Simulation summary

## tungstic oxide (space group P6/m)
r²SCAN+U results
average volume per atom: 14.3 Å3/atom
lab value: WO3 (P21/c): volume = 13.22 Å³/atom (diffraction)

## manganese distannide (space group I4/mcm)
r²SCAN+rVV10 results
average volume per atom: 20.6 Å3/atom
lab value: volume = 19.94 Å³/atom (157 K, diffraction)